Ni6V2O9 (nickel vanadium oxide) [#162]; PBE0 (remark: the magnetic order is undecided); net magnetic moment μ: 0.24 μB per atom
Li3MgTaO5 (lithium magnesium tantalum oxide) [#2]; DFT-PBEsol; net magnetic moment μ: 0.00 μB per atom
Heusler AlNbCo2 [#225]; DFT-r2SCAN; net magnetic moment μ: 0.50 μB per atom; vs measured: saturation moment per atom = 0.3375 μB
Lu7Pt16Cu7BeZn [Imm2]; DFT-r2SCAN; net magnetic moment μ: 0.00 μB per atom